MACE-MPA-0 (machine-learned potential) gives YAlO3 (yttrium orthoaluminate) in R32 (+2.4% uniaxial strain along [1-100]) (remark: without LO-TO splitting) a highest optical phonon frequency at Γ of 669 cm^-1. DFT-PBE gives a two-dimensional crystal of BiSBr (bismuth sulfobromide) (-1.5% biaxial strain in its plane) (remark: without LO-TO splitting) a highest optical phonon frequency at Γ of 244 cm^-1. PET-OMAD-S+D3(BJ) (machine-learned potential) predicts that AsScSeTe2 in R3m (remark: without LO-TO splitting) has a highest optical phonon frequency at Γ of 266 cm^-1. DFT-PBEsol gives yttrium aluminum nitride (Y4AlN5) in I4/mmm (remark: without LO-TO splitting) a highest optical phonon frequency at Γ of 782 cm^-1. DFT-PBEsol gives B2CS in R3m (at 3 GPa) (remark: without LO-TO splitting) a highest optical phonon frequency at Γ of 1052 cm^-1. Experimentally, NaNO2 (Imm2) has a highest zone-centre phonon of 1327 cm⁻¹ (powder, Raman). DFT-PBEsol gives ferroelectric sodium nitrite (remark: without LO-TO splitting) a highest optical phonon frequency at Γ of 1337 cm^-1. PET-MAD-S 1.6 (machine-learned potential) gives BaLu2Ti in P-6m2 (remark: without LO-TO splitting) a highest optical phonon frequency at Γ of 215 cm^-1. PET-OMat-S (machine-learned potential) gives Al4Sb3N in P-43m (remark: without LO-TO splitting) a highest optical phonon frequency at Γ of 452 cm^-1. SevenNet-l3i5 (machine-learned potential) predicts that strontium zirconium hafnium oxide (Sr2ZrHfO6) in P4mm (remark: without LO-TO splitting) has a highest optical phonon frequency at Γ of 745 cm^-1. MACE-MPA-0 (machine-learned potential) predicts that a two-dimensional crystal of AgBiPCl (+1% biaxial strain in its plane) (remark: without LO-TO splitting) has a highest optical phonon frequency at Γ of 250 cm^-1. MACE-MPA-0 (machine-learned potential) gives BaSrPbZrO6 in F-43m (remark: without LO-TO splitting) a highest optical phonon frequency at Γ of 738 cm^-1. MACE-MPA-0 (machine-learned potential) predicts that Sb2RuFeO6 in C2/m (remark: without LO-TO splitting) has a highest optical phonon frequency at Γ of 637 cm^-1. PET-MAD-S 1.6 (machine-learned potential) gives Na2Au2TeSe in P4mm (at 1 GPa) (remark: without LO-TO splitting) a highest optical phonon frequency at Γ of 173 cm^-1. DFT-PBE predicts that mercury zinc telluride (HgZnTe2) in P-4m2 (-3% uniaxial strain along [001]) (remark: without LO-TO splitting) has a highest optical phonon frequency at Γ of 161 cm^-1. MACE-MPA-0 (machine-learned potential) gives CsMn2B2 in I4/mmm (remark: without LO-TO splitting) a highest optical phonon frequency at Γ of 599 cm^-1. PET-OMat-S (machine-learned potential) gives strontium aluminum telluride (SrAl2Te4) in I422 (remark: without LO-TO splitting) a highest optical phonon frequency at Γ of 339 cm^-1. MACE-MPA-0 (machine-learned potential) gives Pd7Al2Ga2 in P-6m2 (remark: without LO-TO splitting) a highest optical phonon frequency at Γ of 303 cm^-1. Measurements on HgSe (F-43m) find a highest zone-centre phonon of 133 cm⁻¹ (90 K, Raman scattering). PET-OMAD-S (machine-learned potential) gives zinc-blende mercury selenide in F-43m (remark: without LO-TO splitting) a highest optical phonon frequency at Γ of 125 cm^-1. Stillinger-Weber (force field) gives Zn4TeSe3 in P-43m (remark: without LO-TO splitting) a highest optical phonon frequency at Γ of 323 cm^-1. PBE+D3(BJ) predicts that CdTiO2Cl2 in Pmm2 (remark: without LO-TO splitting) has a highest optical phonon frequency at Γ of 517 cm^-1. Experiment gives HgTe (zinc blende, F-43m) a highest zone-centre phonon of 116 cm⁻¹ (film, 1.5 K, resonant Raman scattering). DFT-PBEsol gives cinnabar HgTe in P3121 (on the lattice of CdTe) (remark: without LO-TO splitting) a highest optical phonon frequency at Γ of 164 cm^-1. DFT-PBE predicts that Hf2SnSiO8 in I-4m2 (+3% biaxial strain in the (001) plane) (remark: without LO-TO splitting) has a highest optical phonon frequency at Γ of 895 cm^-1. RPBE gives Zn2SeTe in R3m (-1% uniaxial strain along [0001]) (remark: without LO-TO splitting) a highest optical phonon frequency at Γ of 195 cm^-1. PET-OMAD-S (machine-learned potential) predicts that fluorite-type lanthanum dihydride (-0.75% uniaxial strain along [001]) (remark: without LO-TO splitting) has a highest optical phonon frequency at Γ of 814 cm^-1. DFT-PBE gives HfSnSi2O8 in I-4m2 (-3.6% biaxial strain in the (001) plane) (remark: without LO-TO splitting) a highest optical phonon frequency at Γ of 1030 cm^-1. DFT-PBEsol gives Al3P2As in P3m1 (-2.4% biaxial strain in the (0001) plane) (remark: without LO-TO splitting) a highest optical phonon frequency at Γ of 446 cm^-1. In experiments on unstrained PbS (Fm-3m), the highest zone-centre phonon is 65.04 cm⁻¹ (300 K, zone-centre TO phonon). DFT-PBEsol predicts that galena (lead sulfide) in Fm-3m (+2.4% uniaxial strain along [001], other dimensions held) (remark: without LO-TO splitting) has a highest optical phonon frequency at Γ of 75 cm^-1. When Si0.5Ge0.5 (diamond-type random alloy, Fd-3m) is measured, the highest zone-centre phonon is 490 cm⁻¹ (film, 300 K, Raman scattering). GFN1-xTB (tight binding) predicts that zinc-blende SiGe (remark: without LO-TO splitting) has a highest optical phonon frequency at Γ of 332 cm^-1. MACE-MPA-0 (machine-learned potential) gives scandium indium aluminum nitride (Sc2InAl2N5) in R-3m (+1% uniaxial strain along [0001]) (remark: without LO-TO splitting) a highest optical phonon frequency at Γ of 655 cm^-1. DFT-PBEsol predicts that InGaAsSb in Pmm2 (-1.5% biaxial strain in the (001) plane) (remark: without LO-TO splitting) has a highest optical phonon frequency at Γ of 228 cm^-1. DFT-r2SCAN gives delta′-niobium nitride in P6_3/mmc (remark: without LO-TO splitting) a highest optical phonon frequency at Γ of 664 cm^-1. DFT-PBEsol predicts that Ta2NbPO10 in Pmm2 (remark: without LO-TO splitting) has a highest optical phonon frequency at Γ of 970 cm^-1.